W2InSi3 in P4mm
functional: DFT-PBEsol
lowest optical phonon at the zone centre (negative if imaginary): 116.4 cm⁻¹
resistivity from phonons at 300 K (in the basal plane): 22.51 μΩ cm
resistivity from phonons at 300 K (along c): 400.9 μΩ cm
electron-phonon coupling constant λ: 0.235
electrons' mean free path at 300 K: 7.263 nm

chalcopyrite AlAgS2, -2% uniaxial strain parallel to [001]
functional: DFT-r2SCAN
calculated smallest direct gap: 2.547 eV
expt.: unstrained AlAgS2 (chalcopyrite, I-42d): band gap = 3.13 eV

CrVO4-type GaPO4, with the lattice vectors of AlPO4
functional: DFT (LDA)
calculated smallest direct gap: 3.953 eV
expt.: unstrained GaPO4 (P3121): band gap = 7.1 eV

Si2CGe in #115
functional: GFN1-xTB (tight binding)
remark: without LO-TO splitting
highest zone-center phonon frequency: 540 cm⁻¹

InGa3NP2As in Pmm2, -3% biaxial strain in the (001) plane
functional: CAM-B3LYP
calculated smallest direct gap: 3.206 eV

SnIn5Ni6 in #155, +2.25% shear, axes [0001] and [1-100]
functional: PET-OMAD-S (machine-learned potential)
lowest optical phonon at the zone centre (negative if imaginary): 55.83 cm⁻¹

Cu3CrTe2Se2 in #35
functional: DFT-PBEsol
energy of mixing from CrCu3Se4 and CrCu3Te4 in the P-43m structure: 0.136 meV/atom
Poisson's ratio (Hill average): 0.290
longitudinal speed of sound in a polycrystal: 3.127 km/s
transverse speed of sound in a polycrystal: 1.700 km/s
elastic Debye temperature: 199.4 K

Zn2MgF6 in #162
functional: PET-MAD-S 1.6+D3(BJ) (machine-learned potential)
volume: 11 Å³ per atom